| Formula | Symmetry | Case | Theory | Remark | Result | measured |
|---|---|---|---|---|---|---|
| Cu4Pd3Zn | Im-3m | - | SOGGA | - | energy of formation -0.2 eV per atom | - |
| TaVIr2O8 | Immm | -1% biaxial strain in the (001) plane | HISS | - | net moment 0.0 μB per atom | - |
| O3SbSr | R-3 | - | r²SCAN | doubtful | hole mass (harmonic mean over directions) 0.926 m_e | - |
| CaSnO3 | Cmcm | +2% uniaxial strain along [100] | GW (G₀W₀@PBEsol) | - | computed band gap 4.0 eV | unstrained CaSnO3 (Pnma): band gap = 4.6 eV (powder, diffuse reflectance) |
| C4Ge2Pb5Sn | P1 | - | GGA-PBEsol | - | energy of formation 1.1 eV per atom | - |
| O4ScY | Cm | - | PET-OMat-S+D3(BJ) (machine-learned potential) | - | lowest optical phonon at the zone centre (negative if imaginary) 163.8 cm⁻¹; mean lattice thermal conductivity at 300 K 11.69 W/(m K); mean lattice thermal conductivity at 300 K with a single isotope of each element 11.70 W/(m K) | - |
| MoSi2V3 | Fmm2 | on the lattice of Ta3MoSi2 | DFT-LDA | - | density of states within about 0.2 eV of the Fermi level 1.241 states/eV per atom | - |
| ordered ScSe0.75S0.25 | Pm-3m | - | r2SCAN-L | doubtful: the k-mesh, or the interpolation on it, may be too coarse | density of states within about 0.2 eV of the Fermi level 0.612 states/eV per atom | - |